1. Bi2S3O12 in C2/c: r2SCAN length of lattice vector a 17.42 Å, lattice parameter b 6.808 Å, c lattice constant 8.348 Å, lattice angle β of the conventional cell 101.5 deg [observed: a = 17.338, b = 6.778, c = 8.31 Å (X-ray powder diffraction, on the paper's own axes)]
2. D022 VAl3 in I4/mmm, Au substituting for Al (site 2 of 2), 1 in 27: r2SCAN length of lattice vector a 3.741 Å, c lattice constant 8.300 Å, average of the 12 shortest interatomic distances from the doping site 2.750 Å, change in cell volume per atom 0.536 %
3. HfSnSSe₃ in P2/m, Sb_Sn center (next to 2 S and 4 Se), site fraction 1/4: r²SCAN+D3(BJ) length of lattice vector a 6.601 Å, lattice parameter b 3.728 Å, c lattice constant 12.33 Å, average of the 6 shortest interatomic distances from the doping site 2.685 Å, change in cell volume per atom 0.102 %
4. Hf₅In₂ in P-1, Ga_In center, site fraction 1/8: PBEsol length of lattice vector a 3.103 Å, lattice parameter b 6.919 Å, c lattice constant 7.626 Å, average of the 12 shortest interatomic distances from the doping site 3.079 Å, change in cell volume per atom -1.014 %
5. TlAlPo2 in I4/mcm: PBEsol length of lattice vector a 8.552 Å, c lattice constant 6.905 Å, crystallographic density D_x 8.541 g/cm³, mean distance to the closest neighbouring atom 2.927 Å, minimum interatomic distance 2.752 Å
6. MgZrCo₂ in Fm-3m: r2SCAN length of lattice vector a 6.125 Å, crystallographic density D_x 6.745 g/cm³, mean distance to the closest neighbouring atom 2.652 Å, minimum interatomic distance 2.652 Å
7. Ba₃HfSn₂O₉ in P-3m1, Bi_Sn center, 25% Bi substitution: r2SCAN length of lattice vector a 5.918 Å, c lattice constant 7.265 Å, average of the 6 shortest interatomic distances from the doping site 2.189 Å, change in cell volume per atom 3.087 %
8. TaPt₂Ni in Pmmn, Ti_Ta center, site fraction 1/8: r2SCAN length of lattice vector a 4.426 Å, lattice parameter b 5.431 Å, c lattice constant 4.797 Å, average of the 12 shortest interatomic distances from the doping site 2.724 Å, change in cell volume per atom -0.401 %